Relaxed structures from a DFT study of K on Ge's site in GeO2 (P42/mnm)

They can include metastable forms and reference structures, such as a clean host or a free molecule. Learned potentials proposed many of the starting structures, and made any amorphous part.

A periodic cell (Ge77KO156, charge -3), relaxed in r2SCAN:
234
Lattice="0 13.235 2.8701 -13.235 0 2.8701 8.8233 4.4117 11.4803" pbc="T T T"
O -5.279 0.855 1.425
O -0.853 5.286 1.425
Ge -2.221 2.229 1.484
O -0.958 1.079 1.905
O -11.665 1.439 2.87
O -7.476 1.353 2.87
O -3.198 1.438 2.926
O 1.41 1.354 2.892
O -5.759 3.065 2.874
O -1.475 3.237 2.937
Ge -8.798 4.439 2.871
Ge -4.413 4.407 2.881
Ge -0.019 4.417 2.877
O 1.353 5.748 2.872
O -3.068 5.752 2.875
O -1.362 7.475 2.871
Ge -4.451 8.786 2.871
Ge -0.001 8.841 2.869
O -1.445 11.62 2.87
O -9.625 0.874 4.329
Ge -10.987 2.228 4.3
Ge -6.625 2.206 4.31
Ge -2.199 2.2 4.312
Ge 2.208 2.203 4.302
O -12.384 3.563 4.327
O -7.932 3.582 4.319
O -3.583 3.564 4.333
O 0.846 3.552 4.311
O -9.653 5.31 4.317
O -5.288 5.283 4.305
O -0.834 5.316 4.325
Ge -11.031 6.614 4.307
Ge -6.635 6.626 4.316
Ge -2.21 6.621 4.311
Ge 2.197 6.62 4.303
O -3.59 7.924 4.321
O 0.851 7.945 4.302
O -7.977 7.971 4.309
O -5.317 9.647 4.319
O -0.879 9.618 4.334
O -9.696 9.692 4.304
Ge -6.619 11.026 4.306
Ge -2.243 10.967 4.301
O -3.565 12.375 4.323
O 0.912 12.321 4.503
O -10.152 3.091 5.747
O -5.763 3.061 5.748
O 3.067 3.061 5.735
Ge -8.821 4.422 5.743
Ge -4.426 4.419 5.74
Ge -0.003 4.415 5.742
O -7.484 5.769 5.749
O -3.064 5.753 5.747
O 1.347 5.755 5.741
O -10.179 7.482 5.743
O -5.778 7.478 5.748
O 3.05 7.478 5.739
Ge -8.852 8.847 5.742
Ge -4.43 8.813 5.744
Ge 0.01 8.812 5.748
O -11.893 10.167 5.739
O -7.487 10.175 5.743
O -10.171 11.885 5.739
O -5.754 11.88 5.741
O -1.374 11.85 5.749
Ge -8.846 13.23 5.739
Ge -4.418 13.248 5.746
O -1.36 3.08 5.754
O -1.358 7.474 5.756
O -3.094 10.145 5.75
O 1.386 10.1 5.775
Ge 0.017 13.222 5.752
Ge -6.622 2.204 7.181
Ge -2.211 2.207 7.178
O -7.962 3.561 7.18
O -3.561 3.555 7.169
O 0.862 3.554 7.174
O 5.265 3.557 7.169
O 3.515 5.244 7.161
O -9.684 5.278 7.178
O -5.282 5.279 7.161
O -0.851 5.274 7.18
Ge -6.636 6.631 7.181
Ge -2.209 6.615 7.18
Ge 2.206 6.612 7.173
O 0.845 7.937 7.188
O -7.983 7.977 7.17
O -3.567 7.955 7.179
O -9.701 9.697 7.176
O -5.282 9.681 7.177
O -0.861 9.668 7.185
O 3.549 9.683 7.191
Ge -6.625 11.034 7.173
Ge -2.202 11.032 7.17
Ge 2.2 11.031 7.174
Ge -11.08 11.076 7.192
O -7.951 12.379 7.172
O -3.561 12.381 7.182
O 0.856 12.369 7.227
O -5.309 14.073 7.191
O -0.86 14.093 7.251
O -5.763 3.053 8.601
O -1.341 3.059 8.605
O 3.071 3.054 8.604
Ge -8.827 4.415 8.609
Ge -4.417 4.415 8.59
Ge 0.006 4.408 8.609
Ge 4.411 4.421 8.605
O -7.494 5.77 8.602
O -3.053 5.758 8.601
O 1.354 5.754 8.61
O 5.622 5.853 8.554
O -5.776 7.494 8.6
O -1.352 7.479 8.618
O 3.064 7.47 8.608
Ge -8.848 8.842 8.603
Ge -4.416 8.826 8.607
Ge -0.001 8.82 8.613
Ge 4.419 8.812 8.596
O -7.481 10.178 8.609
O -3.061 10.164 8.601
O 1.348 10.161 8.616
O -10.105 11.846 8.646
O -5.762 11.889 8.609
O -1.353 11.879 8.623
O 3.068 11.883 8.615
Ge -8.819 13.223 8.618
Ge -4.418 13.236 8.612
Ge -0.004 13.237 8.632
Ge 4.414 13.231 8.614
O -7.476 14.585 8.624
O -3.079 14.59 8.623
O 1.357 14.583 8.623
O -3.553 3.546 9.996
O 0.887 3.558 10.033
O -5.272 5.27 9.97
O -0.835 5.272 10.034
Ge -6.612 6.612 10.041
Ge -2.203 6.613 10.05
Ge 2.213 6.611 10.045
Ge 6.604 6.638 9.999
O -7.989 7.975 10.009
O -3.564 7.964 10.039
O 0.867 7.964 10.042
O -5.242 9.725 10.027
O -0.852 9.684 10.045
O 3.551 9.68 10.037
Ge -6.615 11.027 10.042
Ge -2.209 11.023 10.043
Ge 2.206 11.024 10.036
O -3.56 12.369 10.044
O 5.263 12.359 10.043
O -5.277 14.085 10.05
O 3.548 14.082 10.045
Ge 2.209 15.438 10.044
O 3.548 5.263 10.054
O 5.252 7.969 10.053
O -7.942 12.384 10.058
O 0.858 12.372 10.059
O -9.662 14.096 10.059
O -0.861 14.094 10.063
O -5.88 7.642 11.416
Ge -4.394 4.396 11.469
Ge 0.011 4.396 11.473
Ge 4.44 4.407 11.481
K 8.536 4.65 11.482
O 5.803 5.738 11.482
O -3.005 5.768 11.461
O 1.354 5.76 11.473
O -1.326 7.5 11.475
O 3.066 7.478 11.477
O 7.477 7.458 11.481
Ge -4.427 8.824 11.474
Ge 0.01 8.825 11.479
Ge 4.399 8.831 11.479
O -7.473 10.165 11.477
O -3.057 10.161 11.473
O 1.352 10.17 11.472
O 5.754 10.16 11.477
O -5.761 11.882 11.48
O -1.354 11.889 11.476
O 3.057 11.876 11.473
Ge -4.414 13.227 11.479
Ge -0.002 13.232 11.487
Ge 4.402 13.216 11.478
O -7.478 14.581 11.492
O -3.062 14.571 11.474
O 1.342 14.584 11.477
O 5.731 14.554 11.472
O -5.384 5.473 12.446
O -0.801 5.282 12.89
Ge -2.162 6.637 12.922
Ge 2.205 6.615 12.915
O -3.558 7.973 12.895
O 0.896 7.991 12.906
O 5.247 7.972 12.906
O -5.261 9.693 12.923
O -0.825 9.719 12.901
O 3.544 9.687 12.92
Ge -6.615 11.018 12.915
Ge -2.202 11.017 12.912
Ge 2.198 11.027 12.908
Ge 6.615 11.025 12.914
O -3.564 12.343 12.902
O 5.236 12.331 12.905
O 0.856 12.373 12.921
O 7.948 14.028 12.886
O -5.273 14.074 12.908
O -0.855 14.085 12.903
O 3.51 14.054 12.899
Ge -6.613 15.44 12.922
Ge -2.211 15.442 12.914
Ge 2.213 15.433 12.913
Ge 6.583 15.377 12.92
O 5.259 16.784 12.898
O -3.05 10.153 14.349
O -5.768 11.879 14.342
O -1.353 11.891 14.347
Ge -4.399 13.217 14.342
O -3.022 14.508 14.313
O 1.34 14.582 14.347
O -5.783 16.256 14.342
O -1.277 16.253 14.312
O 3.077 16.282 14.349
O -1.269 7.573 14.35
Ge -4.41 8.795 14.351
O 1.348 10.183 14.351
O 3.042 11.878 14.351
Ge -0.018 13.248 14.356
O 5.646 14.49 14.351
O -3.497 16.731 15.587
O -3.557 12.352 15.789
Ge -2.255 15.485 15.766
O 0.877 16.787 15.788

A periodic cell (Ge77KO156, charge +2, atomic moments summing to 0.9 μB), relaxed in r2SCAN with forces of up to 0.17 eV/Å left:
234
Lattice="0 13.235 2.8701 -13.235 0 2.8701 8.8233 4.4117 11.4803" pbc="T T T"
O -5.294 0.841 1.442
O -0.843 5.251 1.442
Ge -2.237 2.253 1.552
O -0.929 1.025 1.702
O -7.487 1.339 2.876
O -3.161 1.404 2.94
O -10.298 2.904 2.898
O -5.783 3.062 2.878
Ge -8.795 4.424 2.879
Ge -4.429 4.413 2.883
Ge -0.017 4.404 2.901
O -3.066 5.743 2.868
O 1.352 5.72 2.869
O -5.769 7.469 2.875
O -1.34 7.457 2.865
Ge -4.425 8.796 2.877
Ge 0 8.822 2.869
O -3.134 10.113 2.878
O -1.384 11.738 2.897
O 1.353 1.368 2.994
O -1.433 3.172 2.963
O -11.666 0.448 3.546
O -9.614 0.894 4.347
Ge -6.615 2.19 4.317
O -12.427 3.445 4.304
O -8.002 3.516 4.303
O -3.593 3.558 4.322
O 0.858 3.553 4.335
O -9.712 5.21 4.297
O -5.289 5.269 4.303
O -0.84 5.296 4.327
Ge -11.045 6.592 4.31
Ge -6.617 6.61 4.304
Ge -2.206 6.612 4.301
Ge 2.209 6.6 4.308
O -7.962 7.946 4.303
O -3.564 7.937 4.314
O 0.893 7.973 4.297
O -0.878 9.628 4.309
O -9.702 9.654 4.312
O -5.292 9.653 4.323
Ge -6.622 10.997 4.325
Ge -2.223 10.999 4.293
O -3.571 12.368 4.335
O 1.054 12.675 4.285
Ge -2.25 2.228 4.36
Ge 2.215 2.206 4.384
Ge -11.014 2.205 4.461
O -5.778 3.062 5.748
Ge -4.424 4.412 5.732
O -7.484 5.748 5.731
O -3.066 5.749 5.735
O 1.35 5.762 5.747
O -10.155 7.432 5.736
O -5.76 7.464 5.736
O -1.339 7.466 5.735
O 3.09 7.455 5.743
Ge -8.817 8.789 5.726
Ge -4.406 8.811 5.741
Ge -0.001 8.815 5.726
O -11.904 10.216 5.742
O -3.064 10.166 5.746
O 1.307 10.257 5.684
O -10.104 11.836 5.732
O -1.305 11.873 5.722
O 3.076 3.049 5.785
O -10.163 3.081 5.807
O -1.364 3.078 5.771
Ge -8.811 4.412 5.756
Ge -0.003 4.415 5.754
O -7.493 10.158 5.755
O -5.766 11.868 5.753
Ge -8.79 13.21 5.753
Ge -4.426 13.229 5.76
Ge -0.113 13.344 5.818
Ge -2.196 6.61 7.149
O 3.528 9.692 7.131
Ge -10.924 10.943 7.142
Ge -6.616 2.194 7.192
O -7.966 3.539 7.188
O -3.559 3.543 7.155
O 0.877 3.554 7.181
O 5.286 3.569 7.196
O -9.683 5.255 7.186
O -5.284 5.264 7.154
O -0.851 5.265 7.186
O 3.543 5.252 7.183
Ge -6.611 6.615 7.155
Ge 2.209 6.613 7.173
O -7.952 7.943 7.171
O -3.55 7.953 7.174
O 0.891 7.994 7.156
O -9.662 9.621 7.178
O -5.274 9.654 7.183
O -0.849 9.682 7.163
Ge -6.608 11.006 7.186
Ge -2.194 11.028 7.165
Ge 2.174 11.072 7.151
O -7.951 12.364 7.198
O -3.543 12.376 7.183
O 0.837 12.419 7.169
O -5.303 14.059 7.198
O -0.906 14.127 7.276
Ge -4.413 4.4 8.548
O -1.308 3.029 8.602
O -5.754 3.055 8.615
Ge -8.837 4.387 8.62
Ge 0.016 4.396 8.607
Ge 4.38 4.387 8.625
O -7.489 5.727 8.581
O -3.064 5.756 8.581
O 1.349 5.768 8.612
O 5.677 5.809 8.616
O -5.755 7.434 8.612
O -1.319 7.471 8.578
O 3.072 7.477 8.609
Ge -8.795 8.785 8.614
Ge -4.401 8.805 8.605
Ge 0.013 8.835 8.591
Ge 4.345 8.874 8.572
O -7.472 10.15 8.62
O -3.06 10.167 8.61
O 1.346 10.195 8.587
O -10.166 11.9 8.583
O -5.745 11.851 8.625
O -1.337 11.883 8.604
O 3.062 11.898 8.593
Ge -8.785 13.22 8.647
Ge -4.413 13.217 8.624
Ge -0.006 13.24 8.641
Ge 4.422 13.237 8.63
O -7.473 14.574 8.628
O -3.095 14.585 8.643
O 1.352 14.572 8.657
O -3.478 3.498 9.908
O 0.888 3.554 10.041
O -5.234 5.213 10.021
O -0.85 5.254 10.036
Ge -6.661 6.531 9.989
Ge -2.178 6.605 9.975
Ge 2.195 6.618 10.048
O -3.499 7.971 10.035
O 0.885 7.989 10.03
O 5.202 8.058 10.041
O -0.841 9.69 10.033
O 3.522 9.707 10.038
Ge -2.183 11.038 10.029
Ge 2.201 11.054 10.031
O 3.556 5.278 10.072
O -7.941 7.964 10.067
O -5.274 9.625 10.065
Ge -6.61 11.008 10.054
O -7.951 12.359 10.068
O -3.55 12.355 10.055
O 0.857 12.367 10.053
O 5.276 12.366 10.055
O -9.663 14.09 10.067
O -5.282 14.067 10.06
O -0.864 14.072 10.067
O 3.561 14.087 10.065
Ge -2.204 15.43 10.057
Ge 2.202 15.425 10.083
Ge 6.281 6.682 10.161
K 8.307 4.952 11.063
Ge -4.238 4.25 11.327
O -5.67 7.443 11.353
O -1.285 7.501 11.39
Ge 4.373 4.348 11.506
Ge 0.012 4.379 11.469
O -3.014 5.757 11.45
O 1.323 5.767 11.486
O 3.048 7.49 11.485
O 7.381 7.485 11.526
Ge -4.298 8.875 11.47
Ge 0.044 8.86 11.464
Ge 4.345 8.888 11.509
O -7.488 10.158 11.483
O -3.021 10.173 11.485
O 1.352 10.181 11.485
O 5.76 10.151 11.482
O -5.742 11.849 11.491
O -1.328 11.859 11.49
O 3.062 11.885 11.476
Ge -4.41 13.225 11.487
Ge 0.004 13.214 11.488
Ge 4.419 13.229 11.492
O -3.047 14.545 11.474
O -7.471 14.583 11.506
O 1.337 14.566 11.497
O 5.774 14.592 11.498
O 3.065 16.278 11.506
O 5.752 5.698 11.551
O -5.324 6.337 12.235
Ge -2.06 6.688 12.773
O -0.897 5.239 12.929
Ge 2.206 6.602 12.921
O -3.508 7.912 12.927
O 0.816 7.93 12.926
O 5.213 7.969 12.913
O -5.268 9.606 12.893
O -0.887 9.621 12.927
O 3.523 9.702 12.94
Ge -6.62 11.015 12.918
Ge -2.192 11.028 12.933
Ge 6.619 11.021 12.919
Ge 2.199 11.055 12.917
O -3.551 12.35 12.915
O 5.263 12.35 12.909
O 0.856 12.364 12.928
O -0.849 14.046 12.918
O -5.265 14.089 12.926
O 3.533 14.064 12.916
O 7.97 14.053 12.898
Ge -2.15 15.378 12.893
Ge 2.198 15.406 12.932
Ge -6.608 15.45 12.938
O 5.277 16.802 12.927
Ge 6.62 15.396 12.964
O -3.073 10.133 14.349
O 1.338 10.167 14.349
O -5.741 11.844 14.343
Ge -4.399 13.213 14.349
O -3.041 14.547 14.32
O -1.284 16.247 14.313
Ge -4.437 8.791 14.362
O -1.338 11.851 14.363
Ge -0.006 13.221 14.367
O 1.332 14.569 14.367
O 3.052 16.263 14.364
O -5.75 16.358 14.387
O -3.464 16.805 15.637
O -3.537 12.365 15.792
Ge -2.228 15.462 15.752
O 0.872 16.795 15.787

A periodic cell (Ge77KO156, charge -2, atomic moments summing to 0.9 μB), relaxed in r2SCAN with forces of up to 0.11 eV/Å left:
234
Lattice="0 13.235 2.8701 -13.235 0 2.8701 8.8233 4.4117 11.4803" pbc="T T T"
O -5.279 0.858 1.425
O -0.865 5.266 1.423
Ge -2.269 2.261 1.479
O -1.143 0.896 1.898
O -11.616 1.416 2.872
O -7.472 1.358 2.871
O 1.365 1.372 2.868
O -3.209 1.456 2.927
O -5.751 3.07 2.873
O -1.418 3.163 2.91
Ge -4.421 4.427 2.886
Ge -0.006 4.42 2.873
Ge -8.788 4.451 2.873
O -3.067 5.759 2.873
O 1.353 5.754 2.87
O -1.349 7.469 2.87
Ge -4.434 8.805 2.872
Ge 0.005 8.838 2.87
O -1.422 11.703 2.869
O -9.617 0.88 4.334
Ge -10.963 2.237 4.295
Ge -6.621 2.211 4.31
Ge -2.2 2.205 4.32
Ge 2.199 2.201 4.298
O -12.382 3.555 4.317
O -7.929 3.586 4.321
O -3.561 3.579 4.324
O 0.852 3.557 4.308
O -9.653 5.312 4.32
O -5.285 5.291 4.309
O -0.847 5.296 4.315
Ge -11.024 6.621 4.308
Ge -6.629 6.641 4.316
Ge -2.207 6.625 4.31
Ge 2.203 6.623 4.305
O -3.578 7.937 4.317
O -7.976 7.979 4.313
O 0.859 7.952 4.304
O -0.875 9.628 4.323
O -9.7 9.701 4.306
O -5.305 9.66 4.315
Ge -6.618 11.027 4.306
Ge -2.215 10.995 4.292
O -3.559 12.387 4.323
O 0.886 12.354 4.434
O -10.154 3.088 5.749
O -5.751 3.065 5.744
O 3.065 3.061 5.732
Ge -8.815 4.427 5.744
Ge -4.418 4.424 5.738
Ge -0.001 4.419 5.74
O -7.479 5.777 5.747
O -3.063 5.761 5.748
O 1.347 5.759 5.74
O -10.177 7.487 5.745
O -5.769 7.486 5.749
O 3.06 7.479 5.742
Ge -4.418 8.824 5.741
Ge 0.008 8.818 5.745
Ge -8.854 8.856 5.744
O -11.889 10.171 5.739
O -7.484 10.177 5.743
O -3.086 10.159 5.741
O -10.168 11.896 5.739
O -5.754 11.881 5.742
Ge -8.837 13.235 5.74
Ge -4.426 13.24 5.744
O -1.353 3.075 5.752
O -1.349 7.472 5.752
O 1.366 10.131 5.767
O -1.34 11.819 5.763
Ge 0.038 13.189 5.76
Ge -6.614 2.208 7.176
Ge -2.21 2.211 7.179
O -7.957 3.565 7.18
O -3.557 3.56 7.17
O 0.863 3.559 7.172
O 5.275 3.562 7.173
O 3.523 5.25 7.166
O -9.681 5.279 7.179
O -5.28 5.28 7.164
O -0.854 5.274 7.179
Ge -6.632 6.634 7.177
Ge -2.206 6.622 7.18
Ge 2.206 6.617 7.173
O 0.853 7.948 7.184
O -7.977 7.981 7.17
O -3.559 7.965 7.18
O -9.702 9.705 7.178
O -5.276 9.684 7.179
O -0.866 9.658 7.188
O 3.548 9.687 7.181
Ge -6.622 11.033 7.175
Ge -2.205 11.022 7.171
Ge 2.205 11.03 7.174
Ge -11.089 11.092 7.185
O -7.949 12.379 7.173
O -3.55 12.388 7.177
O 0.87 12.374 7.226
O -5.303 14.076 7.188
O -0.859 14.092 7.227
O -5.759 3.053 8.603
O -1.337 3.058 8.605
O 3.066 3.056 8.605
Ge -8.826 4.413 8.61
Ge -4.419 4.417 8.591
Ge 0.003 4.413 8.609
Ge 4.401 4.408 8.606
O -7.489 5.772 8.603
O -3.061 5.761 8.603
O 1.351 5.761 8.611
O 5.624 5.861 8.555
O -5.765 7.49 8.602
O -1.349 7.473 8.623
O 3.071 7.475 8.608
Ge -8.841 8.844 8.599
Ge -4.412 8.829 8.61
Ge 0 8.818 8.614
Ge 4.408 8.83 8.591
O -7.479 10.18 8.61
O -3.064 10.171 8.608
O 1.348 10.167 8.613
O -10.127 11.867 8.636
O -5.755 11.886 8.612
O -1.35 11.879 8.62
O 3.069 11.886 8.614
Ge -8.811 13.225 8.617
Ge -4.415 13.236 8.61
Ge -0.011 13.241 8.627
Ge 4.41 13.236 8.612
O -7.469 14.588 8.624
O -3.076 14.593 8.621
O 1.349 14.587 8.618
O -3.534 3.546 9.99
O 0.882 3.561 10.034
O -5.268 5.266 9.996
O -0.848 5.27 10.043
O 3.549 5.267 10.05
Ge -6.61 6.619 10.03
Ge 2.214 6.617 10.044
Ge 6.551 6.679 10.009
O -7.97 7.987 10.019
O -3.558 7.967 10.043
O 0.87 7.97 10.045
O -5.256 9.703 10.04
O -0.852 9.684 10.046
O 3.543 9.693 10.032
Ge -6.614 11.028 10.044
Ge -2.204 11.027 10.046
Ge 2.199 11.037 10.037
O -3.554 12.372 10.042
O 5.268 12.372 10.043
O -9.674 14.096 10.05
O -5.271 14.085 10.05
O 3.549 14.089 10.044
Ge 2.206 15.441 10.041
Ge -2.213 6.609 10.054
O 5.251 8.003 10.054
O -7.947 12.385 10.056
O 0.855 12.381 10.054
O -0.862 14.096 10.059
O -5.82 7.563 11.446
Ge -4.366 4.352 11.452
Ge 0.018 4.398 11.475
Ge 4.429 4.402 11.48
K 8.495 4.838 11.469
O -3.054 5.782 11.486
O 1.36 5.765 11.471
O 5.769 5.769 11.48
O 7.505 7.412 11.479
O -1.33 7.495 11.474
O 3.074 7.484 11.478
Ge -4.413 8.827 11.48
Ge 0.013 8.833 11.48
Ge 4.379 8.86 11.48
O -7.476 10.171 11.479
O -3.057 10.166 11.48
O 1.353 10.181 11.475
O 5.75 10.171 11.478
O -5.753 11.876 11.479
O -1.35 11.893 11.477
O 3.06 11.888 11.472
Ge -4.407 13.227 11.479
Ge 0 13.236 11.487
Ge 4.408 13.229 11.481
O -7.48 14.586 11.483
O -3.059 14.575 11.476
O 1.341 14.586 11.476
O 5.738 14.566 11.48
O -5.59 5.275 12.443
O -0.793 5.288 12.886
Ge -2.137 6.646 12.929
Ge 2.207 6.621 12.916
O -3.555 7.966 12.906
O 0.897 7.996 12.905
O 5.25 8.005 12.904
O -5.274 9.675 12.925
O -0.826 9.72 12.901
O 3.539 9.7 12.925
Ge -6.617 11.027 12.915
Ge -2.197 11.026 12.915
Ge 2.199 11.048 12.91
Ge 6.616 11.032 12.916
O 5.246 12.345 12.908
O -3.555 12.353 12.907
O 0.856 12.383 12.923
O 7.952 14.037 12.895
O -5.276 14.063 12.904
O -0.854 14.089 12.908
O 3.52 14.068 12.904
Ge -6.617 15.428 12.919
Ge -2.197 15.435 12.914
Ge 2.21 15.433 12.914
Ge 6.609 15.402 12.929
O 5.264 16.793 12.897
O -5.759 11.875 14.344
O -1.347 11.894 14.35
Ge -4.399 13.224 14.345
O -3.039 14.537 14.321
O 1.34 14.587 14.348
O -5.747 16.221 14.325
O -1.297 16.272 14.323
O 3.074 16.288 14.348
O -1.261 7.583 14.351
Ge -4.396 8.809 14.352
O -3.05 10.162 14.35
O 1.353 10.195 14.353
O 3.05 11.893 14.353
Ge -0.015 13.253 14.362
O 5.676 14.515 14.351
O -3.521 16.76 15.651
O -3.55 12.36 15.788
Ge -2.261 15.498 15.774
O 0.878 16.788 15.789

A periodic cell (Ge31KO64, charge +2, net moment 1 μB), relaxed in HSE06 with forces of up to 0.19 eV/Å left:
96
Lattice="0 8.8233 -5.7402 8.8233 0 -5.7402 -8.8233 0 -5.7402" pbc="T T T"
O 1.055 8.239 -15.787
O 1.344 5.849 -14.404
O -1.303 7.435 -14.359
Ge 4.419 8.797 -14.323
O 0.845 8.002 -12.953
O 0.908 3.529 -12.93
O -0.849 5.2 -12.945
Ge -2.191 6.614 -12.925
Ge 2.196 6.629 -12.933
O -3.55 7.973 -12.923
O 5.295 7.972 -12.906
Ge -0.028 4.379 -11.481
Ge -4.419 4.477 -11.469
O 1.343 5.719 -11.525
O 5.702 5.707 -11.475
O -3.049 5.771 -11.477
O -5.703 7.423 -11.498
O -1.331 7.44 -11.495
O 3.084 7.407 -11.512
Ge -4.414 8.785 -11.474
Ge -0.003 8.811 -11.52
Ge 4.387 8.76 -11.466
O -1.425 3.069 -11.419
O 0.931 7.901 -10.19
O 0.809 3.449 -10.053
O 3.504 5.176 -10.09
Ge -6.498 6.549 -10.094
Ge 2.225 6.536 -10.088
Ge 6.615 6.599 -10.059
O 5.23 3.525 -10.034
O -3.554 3.585 -10.043
O -5.234 5.263 -10.026
O -0.833 5.262 -10.035
Ge -2.177 6.63 -10.036
O -3.536 7.971 -10.029
O 5.27 7.962 -10.037
Ge -2.216 2.246 -9.926
Ge 2.235 2.222 -9.884
O -0.947 1.001 -9.77
Ge 0.181 8.647 -8.78
O -5.696 3.078 -8.685
O 1.37 5.695 -8.658
O 3.111 7.391 -8.674
O 5.684 1.402 -8.594
O 3.088 3.085 -8.551
Ge -4.344 4.434 -8.593
Ge -0.005 4.394 -8.589
Ge -8.704 4.476 -8.629
Ge 4.382 4.468 -8.631
O -3.029 5.772 -8.585
O 5.753 5.765 -8.622
O -5.742 7.454 -8.626
O -1.33 7.515 -8.588
Ge 4.401 8.792 -8.618
Ge -0.119 0.107 -8.548
O -3.166 1.405 -8.544
O 1.358 1.389 -8.504
O -1.434 3.163 -8.513
O 0.934 7.961 -7.364
Ge -6.48 2.275 -7.325
O -5.347 0.802 -7.162
O 5.256 3.653 -7.184
O -5.314 5.202 -7.19
O -0.832 5.259 -7.163
O 3.543 5.279 -7.176
Ge 2.161 6.644 -7.228
O 3.572 0.843 -7.145
O -0.908 0.87 -7.101
Ge -2.238 2.216 -7.141
Ge 2.213 2.217 -7.119
O -3.632 3.509 -7.135
O 0.865 3.566 -7.142
Ge -2.174 6.587 -7.124
Ge 6.295 2.268 -7.043
K 8.312 0.533 -6.169
O -3.107 1.32 -5.736
O 5.763 1.296 -5.675
O 1.352 1.357 -5.728
O -5.932 2.857 -5.718
O -1.382 3.034 -5.713
O 3.11 3.063 -5.738
Ge -4.376 4.43 -5.743
Ge -0.002 4.413 -5.729
O 1.341 5.82 -5.731
O -1.382 7.312 -5.704
O -7.293 0.374 -5.035
O -0.821 0.775 -4.316
O 3.541 0.824 -4.313
O -5.238 0.862 -4.264
Ge -2.263 2.125 -4.344
Ge 2.231 2.196 -4.344
O 0.936 3.593 -4.318
O -0.871 5.185 -4.273
O -1.238 3.01 -3.01
O 1.384 1.351 -2.89
O -0.939 1.959 -2.114

A periodic cell (Ge31KO64, charge -2, net moment 1 μB), relaxed in HSE06 with forces of up to 0.17 eV/Å left:
96
Lattice="0 8.8233 -5.7402 8.8233 0 -5.7402 -8.8233 0 -5.7402" pbc="T T T"
O 0.894 7.937 -15.62
Ge 0.013 8.812 -14.36
O -1.358 7.411 -14.329
Ge -4.402 8.822 -14.348
O 0.86 3.542 -12.918
O -0.863 5.236 -12.895
Ge -2.203 6.614 -12.915
Ge 2.218 6.605 -12.92
O -3.547 7.966 -12.904
O 0.866 7.966 -12.896
O 5.277 7.968 -12.923
O -1.314 2.99 -11.486
O 3.159 3.152 -11.472
Ge 0.022 4.39 -11.48
Ge -4.465 4.455 -11.458
O 1.373 5.74 -11.487
O 5.689 5.695 -11.473
O -3.073 5.761 -11.481
O -1.347 7.446 -11.482
O -5.772 7.479 -11.479
O 3.089 7.454 -11.489
Ge -4.424 8.812 -11.473
Ge -0.003 8.822 -11.51
Ge 4.432 8.818 -11.479
O -3.559 3.571 -10.06
O -0.859 5.234 -10.068
Ge -2.201 6.599 -10.051
Ge 2.24 6.59 -10.056
Ge 6.615 6.586 -10.052
O 0.891 7.94 -10.131
Ge -2.221 2.204 -9.976
Ge 2.273 2.234 -10.04
O 0.857 3.548 -10.039
O 5.279 3.557 -10.014
O -5.287 5.28 -10.033
O 3.562 5.27 -10.037
Ge -6.692 6.69 -10.03
O -3.542 7.959 -10.045
O 5.279 7.986 -10.036
O -1.034 0.952 -9.637
Ge 0.08 8.722 -8.696
O -3.188 1.437 -8.554
O 1.398 1.376 -8.596
O 5.735 1.385 -8.625
O -5.748 3.058 -8.613
O 3.09 3.08 -8.596
O 7.436 3.121 -8.614
O -1.409 3.156 -8.564
Ge -8.809 4.412 -8.602
Ge -4.412 4.419 -8.607
Ge 0.007 4.401 -8.612
Ge 4.398 4.444 -8.615
O -7.453 5.72 -8.584
O -3.067 5.749 -8.614
O 1.384 5.707 -8.65
O 5.748 5.752 -8.604
O -5.72 7.445 -8.588
O -1.339 7.401 -8.646
O 3.12 7.44 -8.644
Ge -4.414 8.788 -8.601
O 0.913 7.901 -7.396
O -5.248 0.833 -7.181
O 3.582 0.863 -7.167
Ge -6.543 2.228 -7.154
Ge -2.203 2.203 -7.167
Ge 2.207 2.204 -7.171
Ge 6.526 2.321 -7.173
O -3.546 3.567 -7.182
O 0.869 3.557 -7.165
O 5.234 3.596 -7.153
O -0.836 5.244 -7.184
O -5.267 5.269 -7.193
O 3.539 5.283 -7.17
Ge -2.21 6.564 -7.163
Ge 2.164 6.663 -7.202
O -0.855 0.853 -7.127
K 8.573 0.327 -5.832
O -3.063 1.361 -5.725
O 1.367 1.352 -5.74
O 5.784 1.352 -5.741
O -7.215 1.466 -5.725
O -1.344 3.07 -5.734
O 3.061 3.064 -5.732
Ge -4.387 4.41 -5.743
Ge 0.018 4.434 -5.737
O 1.349 5.776 -5.742
O -1.451 7.273 -5.742
O -0.833 0.832 -4.343
O -5.212 0.855 -4.273
O 3.555 0.851 -4.315
Ge -2.187 2.222 -4.313
Ge 2.198 2.193 -4.297
O 0.863 3.549 -4.303
O -0.847 5.234 -4.288
O 1.353 1.36 -2.865
O -1.197 0.851 -1.919
